{"formula": "hexagonal Ti2WS6", "sg": "P-6m2, no. 187", "xc": "rev-vdW-DF2", "theoretical VBM–CBM gap [eV]": 0.00}
{"formula": "Ni3Sb", "sg": "P63/mmc", "xc": "HSEsol", "near-Fermi-level density of states (DOS, window half-width ≈ 0.2 eV) [states/eV per atom]": 0.459}
{"formula": "tetragonal Al4Co5Ge", "sg": "P4/mmm, no. 123", "xc": "PBEsol", "remark": "without LO-TO splitting", "highest phonon wavenumber at q = 0 (without LO–TO splitting) [cm-1]": 405}
{"formula": "orthorhombic Mn2Hg2STe3", "sg": "Pmmm, no. 47", "xc": "PBEsol+SOC", "near-Fermi-level density of states (DOS, window half-width ≈ 0.2 eV) [states/eV per atom]": 0.381, "largest local spin magnetic moment μ_spin [Bohr magnetons]": 4.327, "maximum magnitude of the site-projected orbital moment [Bohr magnetons]": 0.018}
{"formula": "tetragonal CuMg7O8", "sg": "P4/mmm, no. 123", "xc": "r²SCAN", "near-Fermi-level density of states (DOS, window half-width ≈ 0.4 eV) [states/eV per atom]": 0.073, "near-E_F spin polarization [%]": -75.94, "modulus of rigidity (Hill average) [GPa]": 121.4, "polycrystalline Young's modulus (Hill) [GPa]": 294.6, "elastic modulus C11 [GPa]": 294.9, "elastic modulus C12 [GPa]": 103.3}
{"formula": "trigonal Nb3Si5C8", "sg": "P3m1, no. 156", "case": "-1.2% axial strain in the [1-100] direction", "xc": "WC", "near-Fermi-level density of states (DOS, window half-width ≈ 0.4 eV) [states/eV per atom]": 0.355}
{"formula": "SnHfO4", "sg": "Cc", "xc": "r²SCAN", "remark": "doubtful", "hole conductivity effective mass (directional harmonic mean) [m₀]": 4.514}
{"formula": "tetragonal Ir9MnV2", "sg": "P4/mmm, no. 123", "xc": "SevenNet-0 (machine-learned potential)", "remark": "not the ground state", "mean atomic volume [Å^3/atom]": 14.0}
{"formula": "ScGeBiTe4", "case": "2D form, both in-plane lattice constants changed by +1.5%", "xc": "HSE06", "average nearest-neighbor distance [angstrom]": 2.967, "vertical height h between the lowest and highest atoms [angstrom]": 10.47, "minimum distance from Te to its nearest neighbors [angstrom]": 2.862, "longest Te–X distance (X = first-shell neighbor) [angstrom]": 3.264}
{"formula": "orthorhombic CdGePAs", "sg": "I212121, no. 24", "xc": "PBEsol+D3(BJ)", "remark": "doubtful: it includes the strain energy of another functional's geometry", "E_form [eV/atom]": -0.01}
{"formula": "tetragonal Tl2SCl4Br2", "sg": "I4/mmm, no. 139", "xc": "HSE06", "theoretical VBM–CBM gap [eV]": 2.51}
{"formula": "hexagonal Sn2InPd3", "sg": "P6/mmm, no. 191", "case": "in the Ni3InSn2 lattice", "xc": "WC", "near-Fermi-level density of states (DOS, window half-width ≈ 0.2 eV) [states/eV per atom]": 0.257}
{"formula": "P8Se11S", "sg": "P1", "xc": "r2SCAN+D3(BJ)", "E_form [eV/atom]": -0.08}
{"formula": "orthorhombic W3Cu", "sg": "Immm, no. 71", "case": "in the TiW3 lattice", "xc": "r²SCAN", "near-Fermi-level density of states (DOS, window half-width ≈ 0.2 eV) [states/eV per atom]": 0.718, "average v_F [10⁵ m/s]": 3.762}
{"formula": "orthorhombic Ti2ZrC", "sg": "Cmmm, no. 65", "xc": "PET-OMat-S (machine-learned potential)", "remark": "without LO-TO splitting", "highest phonon wavenumber at q = 0 (without LO–TO splitting) [cm-1]": 617}
{"formula": "tetragonal Ga5RuU", "sg": "P4/mmm, no. 123", "xc": "PBEsol+SOC", "remark": "not the ground state", "near-Fermi-level density of states (DOS, window half-width ≈ 0.2 eV) [states/eV per atom]": 0.911, "maximum magnitude of the site-projected orbital moment [Bohr magnetons]": 0.915}
{"formula": "cubic TaF3Cl", "sg": "Pm-3m, no. 221", "case": "in the VF3Cl lattice", "xc": "LDA", "near-Fermi-level density of states (DOS, window half-width ≈ 0.2 eV) [states/eV per atom]": 0.277}
{"formula": "orthorhombic Ni2Sc2Ge3", "sg": "Cmcm, no. 63", "case": "(001) biaxial strain, ε = -1.5%", "xc": "PET-OMat-S (machine-learned potential)", "mean atomic volume [Å^3/atom]": 15.7}
{"formula": "NaSnF2Br", "sg": "P21/m", "xc": "PBEsol", "theoretical VBM–CBM gap [eV]": 3.11}
{"formula": "orthorhombic InAgTe2", "sg": "Amm2, no. 38", "xc": "r²SCAN", "mean atomic volume [Å^3/atom]": 34.3, "measured": "InAgTe2 (I-42d): volume = 33.02 Å³/atom (diffraction)"}
{"formula": "NbW3S3Se5", "sg": "P3m1", "xc": "r2SCAN+D3(BJ)", "mean atomic volume [Å^3/atom]": 19.8}
{"formula": "K2PbGe2Te4", "sg": "C2/m", "xc": "PBEsol", "remark": "doubtful", "hole conductivity effective mass (directional harmonic mean) [m₀]": 0.249}
{"formula": "LaRuZn4", "sg": "F-43m", "xc": "MS2", "E_form [eV/atom]": -0.18}
{"formula": "orthorhombic PdGe2", "sg": "Cmce, no. 64", "case": "in the CoGe2 lattice", "xc": "vdW-DF2", "near-Fermi-level density of states (DOS, window half-width ≈ 0.4 eV) [states/eV per atom]": 0.300}
{"formula": "Ti2VIr2CoAl2", "sg": "P-4m2", "case": "P-4m2 order with 100% unlike pairs", "xc": "BEEF-vdW", "near-Fermi-level density of states (DOS, window half-width ≈ 0.4 eV) [states/eV per atom]": 0.451, "near-E_F spin polarization [%]": -19.97, "largest local spin magnetic moment μ_spin [Bohr magnetons]": 1.977}
{"formula": "Lu4PAsSb2", "sg": "P2/m", "xc": "r²SCAN", "near-Fermi-level density of states (DOS, window half-width ≈ 0.2 eV) [states/eV per atom]": 0.121}
{"formula": "tetragonal Ta4P5", "sg": "I4/m, no. 87", "xc": "r²SCAN", "mean atomic volume [Å^3/atom]": 17.0}
{"formula": "orthorhombic Cr3B4", "sg": "Immm, no. 71", "xc": "r2SCAN-L", "remark": "doubtful: it includes the strain energy of another functional's geometry", "E_form [eV/atom]": -0.38, "measured": "formation enthalpy = -281.2 kJ/mol (orthorhombic, 298 K)"}
{"formula": "orthorhombic AlScTe3", "sg": "Cmc21, no. 36", "xc": "r2SCAN+D3(BJ)", "E_form [eV/atom]": -0.99}
{"formula": "InAlB2N4", "sg": "P3m1", "xc": "mBJ", "onset energy of strong light absorption (abs. coeff. 10/μm) [eV]": 3.975, "reflectance R at λ = 589 nm [%]": 14.92, "refractive index at 589 nm": 2.253, "imaginary part of the refractive index at 589 nm": 0.102, "refractive index at 193 nm": 2.444, "imaginary part of the refractive index at 193 nm": 0.635}
{"formula": "Ba4GaTaO8", "sg": "Cmmm", "xc": "r²SCAN", "theoretical VBM–CBM gap [eV]": 3.81}
{"formula": "In2Al3As4Sb", "sg": "Imm2", "xc": "PET-OMat-S (machine-learned potential)", "Debye temperature Θ_D from the average sound velocity [K]": 288.7}